Crystal & Space group & Case & lab value & Theory & Remark & Result \\
\hline
monoclinic Al$_{2}$In & C2/m & - & - & DFT (PBEsol) & - & D(E) averaged from about 0.2 eV below to about 0.2 eV above E$_{F}$ 0.437 states/eV per atom; Voigt–Reuss–Hill shear modulus 12.22 GPa; VRH Young's modulus 34.28 GPa; direction-averaged Drude plasma frequency 11.70 eV; bulk resistivity × MFP, directional mean 5.603 10⁻¹⁶ Ω m²; ν$_{VRH}$ 0.403 \\
tetragonal Mg$_{3}$Rh$_{2}$Cu & P4/mmm & - & - & r2SCAN meta-GGA & - & unit cell dimension a 3.150 angstrom; c lattice constant 8.984 angstrom; ρ$_{calc}$ 6.375 g/cm3; mean nearest-neighbour (NN) spacing 2.656 angstrom \\
rhombohedral La$_{2}$Ge$_{2}$Se & R-3m & pressurized to 4 GPa & - & DFT (PBEsol) & - & cell volume per atom 23.7 Å³ per atom \\
YScTe & P4/nmm & - & - & DFT (PBEsol) & - & Voigt–Reuss–Hill shear modulus 37.41 GPa; VRH Young's modulus 96.28 GPa; elastic constant C$_{11}$ 103.7 GPa; elastic constant C$_{12}$ 68.31 GPa; elastic constant C$_{13}$ 51.55 GPa; elastic constant C$_{33}$ 127.0 GPa \\
tetragonal IrPt$_{4}$ & I4/m & - & - & r2SCAN meta-GGA & - & ρ$_{calc}$ 21.45 g/cm3; mean nearest-neighbour (NN) spacing 2.755 angstrom; unit cell dimension a 6.199 angstrom; c lattice constant 3.919 angstrom; mean Pt-site bond distance (CN = 12) 2.773 angstrom \\
YAlF6 & Fm-3m & - & - & M06 & - & theoretical direct band gap 8.876 eV \\
In2GaAl3P6 & P3m1 & - & - & DFT (PBEsol) & without LO-TO splitting & highest Γ-point phonon frequency 451 cm-1 \\
In2GaAlAsSb3 & Cm & - & - & PET-OMAD-S+D3(BJ) (machine-learned potential) & - & ΔE$_{f}$ -0.06 eV/atom \\
monoclinic Ag$_{2}$CdSiSeTe$_{3}$ & Cm & biaxially strained by -1.2% in the (100) plane & - & HISS & - & frequency of the lowest Γ-point optical mode (negative values denote imaginary frequencies) 33.23 cm-1 \\
rhombohedral TiInSeS & R3m & - & - & DFT (PBEsol) & - & D(E) averaged from about 0.2 eV below to about 0.2 eV above E$_{F}$ 0.528 states/eV per atom; average Fermi velocity 4.039 10⁵ m/s; Voigt–Reuss–Hill shear modulus 17.85 GPa; VRH Young's modulus 47.70 GPa; elastic constant C$_{11}$ 103.3 GPa; elastic constant C$_{12}$ 42.88 GPa \\
FeSi-type RuSi & P2$_{1}$3 & biaxially strained by +0.75% in the (001) plane & unstrained RuSi (P213): band gap 0.31 eV (activated resistivity) & r2SCAN meta-GGA & - & theoretical bandgap 0.23 eV \\
Ti2SnS2Se4 & P3m1 & - & - & r2SCAN+D3(BJ)-ATM & - & ΔE$_{f}$ -1.06 eV/atom \\
trigonal ZrTi$_{2}$Pd$_{3}$Si$_{3}$ & P3m1 & - & - & DFT (PBEsol) & - & bulk modulus B 156 GPa \\
orthorhombic BaZnGa & Imm2 & - & - & PET-OMat-S (machine-learned potential) & - & frequency of the lowest Γ-point optical mode (negative values denote imaginary frequencies) 47.53 cm-1 \\
tetragonal ordered Cs$_{0.5}$K$_{1.5}$S & P-4m2 & - & - & MACE-MPA-0 (machine-learned potential) & without LO-TO splitting & highest Γ-point phonon frequency 169 cm-1 \\
tetragonal WRuNi$_{2}$ & P4/mmm & - & - & DFT-LDA & doubtful & average Fermi velocity 2.779 10⁵ m/s \\
tetragonal Hf$_{2}$RhNi & P4/mmm & - & - & HSE06 hybrid DFT & without LO-TO splitting & highest Γ-point phonon frequency 163 cm-1 \\
tetragonal Mg$_{2}$ZnO$_{3}$ & I4/mmm & uniaxial strain ∥ [110]: +2.4%, transverse dimensions constant & - & evGW0@PBEsol & - & theoretical direct band gap 5.407 eV \\
orthorhombic MgCd$_{4}$S$_{2}$Se$_{3}$ & Imm2 & biaxially strained by +3% in the (001) plane & - & HSE06 hybrid DFT & - & theoretical direct band gap 1.910 eV \\
tetragonal InYSn$_{2}$ & P4/mmm & - & - & PET-MAD-S 1.6 (machine-learned potential) & - & cell volume per atom 25.5 Å³ per atom \\
tetragonal ordered Al$_{0.5}$In$_{0.375}$Ga$_{0.125}$ & P4/mmm & - & - & HSE03 & - & theoretical bandgap 0.00 eV \\
trigonal SrLaAg$_{2}$Pb$_{2}$ & P-3m1 & - & - & DFT (PBEsol) & - & theoretical bandgap 0.00 eV \\
tetragonal MgRu$_{2}$Ge$_{2}$ & I4/mmm & - & - & MACE-MPA-0 (machine-learned potential) & - & elastic constant C$_{11}$ 148.9 GPa; elastic constant C$_{12}$ 103.7 GPa; elastic constant C$_{13}$ 90.28 GPa; elastic constant C$_{33}$ 157.8 GPa; elastic constant C$_{44}$ -1.64 GPa \\
orthorhombic TaNb$_{3}$CN & Imm2 & - & - & r2SCAN+SOC & - & theoretical bandgap 0.00 eV \\
tetragonal Zr$_{2}$N$_{2}$O & I4/mmm & - & - & DFT (PBEsol) & - & Voigt–Reuss–Hill shear modulus 38.83 GPa; VRH Young's modulus 107.6 GPa; elastic constant C$_{11}$ 189.8 GPa; elastic constant C$_{12}$ 131.4 GPa; elastic constant C$_{13}$ 127.5 GPa \\
trigonal Ga$_{5}$AlP$_{4}$As$_{2}$ & P3m1 & uniaxially strained by +1% along [11-20] & - & r2SCAN meta-GGA & - & theoretical direct band gap 1.246 eV \\
tetragonal V$_{4}$MoAl & P4/mmm & - & - & HISS & - & cell volume per atom 13.6 Å³ per atom \\
CsTlTe & P3m1 & - & - & r2SCAN0 & - & theoretical bandgap 2.95 eV \\
orthorhombic PtRh$_{2}$ & Cmcm & - & - & r2SCAN meta-GGA & - & cell volume per atom 14.3 Å³ per atom \\
tetragonal Ba$_{4}$H$_{4}$AtCl$_{3}$ & I4mm & - & - & DFT (PBEsol) & - & conduction-band effective mass 0.54 m_e \\
rhombohedral ZnZrF$_{6}$ & R-3 & - & - & DFT (PBEsol) & - & cell volume per atom 16.2 Å³ per atom \\
hexagonal Ru$_{5}$Al & P-6m2 & - & - & r2SCAN meta-GGA & - & ρ$_{0λ}$ along c 23.75 10⁻¹⁶ Ω m² \\